GaBP<sub>2</sub> (P3m1, no. 156), -1.6% equibiaxial strain in (0001) by HSE06@PBE -> calculated minimum direct band gap 2.001 eV
Mo3ReS8 (Pm) by PBE+D3(BJ) -> lattice parameter a 5.464 angstrom, unit cell dimension b 3.138 angstrom, c lattice constant 12.12 angstrom, density 5.906 g/cm3, avg. NN distance r<sub>NN</sub> 2.391 angstrom, lattice angle β of the conventional cell 98.62 °
ordered Ba<sub>0.5</sub>Ca<sub>0.5</sub>NbO<sub>3</sub> (P4/mmm, no. 123) by SevenNet-l3i5 (machine-learned potential) -> formation enthalpy -2.71 eV/atom
GeTiO<sub>4</sub> (Cmmm, no. 65) by DFT-PBE -> mean atomic volume 10.3 Å³ per atom
B2 RuZr (Pm-3m, no. 221) by DFT-PBEsol (remark: doubtful: it includes the strain energy of another functional's geometry) -> formation enthalpy -0.65 eV/atom [experiment: formation enthalpy = -137 kJ/mol (calorimetry)]
Ni<sub>3</sub>AuCu<sub>2</sub>Sn<sub>2</sub> (Pm, no. 6), biaxially strained by +2.4% in the (001) plane, cell otherwise fixed by DFT-PBEsol -> average DOS within approximately ±0.2 eV of the Fermi level 0.558 states/eV per atom, E<sub>strain</sub> 15.95 meV/atom, mean in-plane normal stress in the tension-positive convention 7.310 GPa
TiWO5 (C2), on the lattice of HfWO5 by DFT-r2SCAN -> electron effective mass m* 1.65 m₀
ordered Hf<sub>0.5</sub>Zr<sub>0.5</sub>PCl, 2D form by DFT-PBE (remark: doubtful) -> IP 6.55 eV